We ran rev-vdW-DF2 on palladium(IV) oxide (Pnnm, no. 58) and found that its calculated band gap is 0.25 eV.

We ran Boltzmann equation in PET-MAD, on a structure that the potential relaxed and DFT didn't on La₂(SO₄)(SeO₃)₂ (C2/c, no. 15) (temperature: 300) and found that its share of the lattice thermal conductivity that is tunnelling between modes at 300 K by the Boltzmann equation in a learned potential is 42.52 %, its share of the heat-carrying phonons' scattering that is by four-phonon collisions at 300 K by the Boltzmann equation in a learned potential is 27.1 %, its free path beyond which half of the heat is carried at 300 K by the Boltzmann equation in a learned potential is 4.8 nm, its lattice thermal conductivity along a at 300 K by the Boltzmann equation in a learned potential is 0.93 W/(m K), its lattice thermal conductivity along b at 300 K by the Boltzmann equation in a learned potential is 1.01 W/(m K) and its lattice thermal conductivity along c at 300 K by the Boltzmann equation in a learned potential is 0.84 W/(m K).

We ran r2SCAN on the (0001) BiAlTeO₆ surface (P-31c, no. 163) (remark: may be polar) and found that its surface energy is 2.38 J/m2.

We ran r2SCAN on NiBeP (Pnma, no. 62) and found that its magnetic moment is 0.00 μB/atom.

When Sr3AgHClF3 (Imm2) is calculated with HSE06 (remark: or more), the hole mass in HSE06, in the heaviest direction is 50 mₑ and the least vertical distance from the holes' band to the next, near its edge, in HSE06 is 3.00 eV.

When Mg2NiO3 (P-3m1) (temperature: 300) is calculated with Boltzmann equation in PET-OMat, on a structure that the potential relaxed and DFT didn't (remark: without scattering by spins), the lattice thermal conductivity along b at 300 K by the Boltzmann equation in a learned potential is 21.76 W/(m K) and the lattice thermal conductivity along c at 300 K by the Boltzmann equation in a learned potential is 14.64 W/(m K).

We ran r2SCAN on MoZnGa₃ (R-3m, no. 166) and found that its shear modulus is 45 GPa and its Young's modulus is 114 GPa.

When NaY₂RuIrH₁₂ (R3m, no. 160) is calculated with r2SCAN, the magnetic moment is 0.00 μB/atom.

When LaCeAl₂O₆ (R32, no. 155) is calculated with r2SCAN, the mass that the first step takes up from ice is 3.4 %.

We ran PBEsol on SnC2 (Pa-3) and found that its bulk modulus is 97 GPa.

Measurements on CuBe (Pm-3m) find a volume of 9.82 Å³/atom (diffraction). When B2 CuBe is calculated with r2SCAN+rVV10, the volume is 9.5 Å³/atom.

We ran Meep, on PBEsol on LiIr₂SnGe₂ (P6₃/mmc, no. 194) (gap: HSE06) and found that its mask's difference in best focus between two pitches is 6.5 nm and its contrast of the mask's dense lines is 93.0 %.

When Zn₂InOF₅ (Pmn2₁, no. 31) is calculated with r2SCAN+rVV10, the shear modulus is 37 GPa and the Young's modulus is 99 GPa.

When Ni₂Al₂GeSi (Pnma, no. 62) (compare: mixture) is calculated with PBEsol against the same mixture relaxed again, the energy in PBEsol above the mixture of its competing phases is 20 meV per atom.

When GaV₃O₉ (C2/c, no. 15) is calculated with r2SCAN, the static dielectric constant is 9.7.

We ran r2SCAN on Be2SnGeP4 (Pmn21) and found that its lattice thermal conductivity along a at 300 K by the Boltzmann equation in r2SCAN is 45.02 W/(m K), its lattice thermal conductivity along b at 300 K by the Boltzmann equation in r2SCAN is 26.91 W/(m K), its lattice thermal conductivity along c at 300 K by the Boltzmann equation in r2SCAN is 30.59 W/(m K), its free path beyond which half of the heat is carried at 300 K by the Boltzmann equation in r2SCAN is 294.1 nm, its mean lattice thermal conductivity with one isotope of each element at 300 K by the Boltzmann equation in r2SCAN is 40.49 W/(m K) and its share of the heat-carrying phonons' scattering that is by four-phonon collisions at 300 K by the Boltzmann equation in r2SCAN is 4.4 %.